Computed values

PET-OMat-S (machine-learned potential) gives rock-salt BiSe (P = 1 GPa) a volume per atom of 28.7 Å³/atom. When BiSe (Fm-3m) at ambient pressure is measured, the volume is 26.87 Å³/atom (diffraction).
PBE predicts that CsF6KPt (F-43m, cubic) (+3% [111] uniaxial strain) has a volume per atom of 20.7 Å³/atom.
LDA predicts that 1T-S2Sn (under biaxial strain of -0.8% in the (0001) plane) has a volume per atom of 21.5 Å³/atom.
SevenNet-0 (machine-learned potential) predicts that A-type Nd2O3 has a volume per atom of 15.7 Å³/atom. In the lab, Nd2O3 (P321) shows a volume of 15.35 Å³/atom (diffraction).